Calculated properties

We ran WC on the (110) surface of Sc3PdNi2 (P4/mmm) (4.5 Å film) and found that its density of states within about 0.2 eV of the Fermi level is 0.712 states/eV per atom.
We ran DFT (LDA) on In substituting for Pt in Li2PtH6 (Fm-3m) (1 in 8) (remark: doubtful: it includes the strain energy of another functional's geometry) and found that its substitution energy is 5.8 eV.
When UAsS (P4/nmm) is calculated with SevenNet-0 (machine-learned potential), the volume is 20 Å³ per atom. Experimentally, it has a volume of 20.18 Å³/atom (diffraction).
We ran DFT (PBEsol) on Ta3Ti2Ru7 (P-3m1) and found that its formation energy is -0.2 eV per atom.